Simulation summary

According to r2SCAN+U, CsBaCrF6 (#216) has a density of 4.81 g/cm³ and an energy above competing phases of 45 meV/atom. According to r2SCAN, MnCrO(AsO4) (#15) has a largest atomic moment of 4.16 μB, a magnetisation of 0.25 T and a lead of parallel spins over the best other order of -79 meV per magnetic atom. At the r2SCAN level, TiRuP (#189) shows a density of 7.29 g/cm³, an energy above competing phases of 12 meV/atom, a cohesive energy of 5.89 eV/atom and a states at Fermi level of 0.90 per eV per atom. According to PBE, Na2Nb3B14 (#191) has a density of 4.53 g/cm³, an energy above competing phases of 143 meV/atom, a cohesive energy of 6.05 eV/atom and a states at Fermi level of 0.20 per eV per atom. As measured, Na3YCl6 (P21/c) has a volume of 25.23 Å³/atom (293 K, diffraction). According to PBE, Na3YCl6 (#148) has a volume of 28.1 Å³ per atom. At the r2SCAN level, Zr5NiSn3 (#193) shows a density of 7.64 g/cm³, an energy above competing phases of 27 meV/atom, a cohesive energy of 5.38 eV/atom and a states at Fermi level of 0.89 per eV per atom. When NaSn4(PO4)3 (R3c) is measured, the volume is 16.06 Å³/atom (293 K, diffraction). According to r2SCAN, NaSn4(PO4)3 (#161) has a volume of 16.4 Å³ per atom. At the HSE06 level, TaN2H (Pnma) shows a calculated band gap of 2.41 eV. According to r2SCAN, SrMgBiSb (Pnma) has an energy of formation of -0.82 eV per atom. At the r2SCAN+rVV10 level, B32O27S14 (#1) shows a density of 2.44 g/cm³, an energy above competing phases of 61 meV/atom and a cohesive energy of 6.12 eV/atom. According to r2SCAN, Y3MgH4 (P4/mmm) has a density of 3.88 g/cm³, an energy above competing phases of 15 meV/atom, a cohesive energy of 3.54 eV/atom and a states at Fermi level of 0.37 per eV per atom. At the r2SCAN+U level, CdNi2O3 (#164) shows a volume of 10.3 Å³ per atom.